Calculated properties

crystal & space group & system & experiment & theory & remark & result \\
\hline
rock-salt CsCl & - & (110) face, 17.5 Å thin film & CsCl (Pm-3m): ionisation energy 7.71 eV (photoelectric threshold) & PBE & - & E_vac − E_VBM 5.46 eV \\
GaBNP & No. 156 & - & - & HSE06@PBE & - & computed band gap 1.25 eV \\
SnCSi6 & No. 6 & - & - & GFN1-xTB (tight binding) & - & shear sound speed (polycrystalline) 3.702 km/s; Debye temperature from elastic constants 454.2 K \\
NbMoAl10 & R-3 & neutral Mo-on-Nb antisite, 48-atom cell, from the pure elements & - & SCAN & doubtful: it includes the strain energy of another functional's geometry & formation enthalpy 0.07 eV \\
IrNiGe2 & No. 31 & (100) face, 7.3 Å thin film & - & LDA & doubtful: it includes the strain energy of another functional's geometry & surface energy γ 1.94 J m⁻² \\
Sn2GeS3Se3 & P31m & - & - & PBE+D3(BJ) & - & Voigt–Reuss–Hill shear modulus 21.35 GPa; VRH Young's modulus 53.49 GPa; ω_max(Γ) of the simulation cell 322.1 1/cm; ΔH_mix relative to GeSSe (P3m1) and SnSSe (P3m1) 12.54 meV atom⁻¹; isotropic Poisson ratio (VRH) 0.253 \\
YAl3N4 & No. 8 & - & - & PBE & - & computed band gap 2.38 eV \\
Ni2B & No. 140 & N at the B position, 1 in every 8 substituted & - & PET-OMAD-S (machine-learned potential) & - & substitution energy E_sub 2.89 eV \\
Ga2AlAs3 & Imm2 & Si substituting for Ga, 1 in 10 & - & PBEsol & - & computed widest DOS gap near the Fermi level EF 0.812 eV; computed electronic gap between occupied and empty levels 0.000 eV \\
argutite (GeO2) & - & neutral missing Ge atom, periodic cell with 24 atoms & - & PBEsol & doubtful: the moment doesn't fit the electron count, so bands are partly filled on this k-mesh & cell spin magnetic moment 3.667 μB; maximum spin magnetic moment on a single atom 0.360 μB \\
CdCuGe & Ima2 & (010) surface, 6.3 Å film & - & PBEsol & - & mean nearest-neighbour distance 2.563 Å; geometric slab thickness excluding atomic radii 5.077 Å; shortest interatomic distance 2.436 Å \\
MgGeO3 & No. 12 & - & MgGeO3 (R-3): highest zone-centre phonon 722 cm⁻¹ (powder, Raman and infrared spectroscopy) & MACE-MPA-0 (machine-learned potential) & without LO-TO splitting & top zone-centre optical mode 736 1/cm \\
In2GaSb3 & No. 156 & (11-20) face, 9.0 Å thin film & - & PBEsol & - & EA 3.94 eV \\
BaSr4Ta2Nb2O15 & No. 156 & - & - & PBE & - & electron effective mass m* 0.80 m_0 \\
NaLuS2 & No. 166 & (11-20) face, 3.9 Å thin film & - & r2SCAN & - & surface energy γ 0.76 J m⁻² \\
Te2GeO6 & P21/c & (010) surface, 13.7 Å film & - & PBEsol+D3(BJ) & - & computed band gap 2.37 eV \\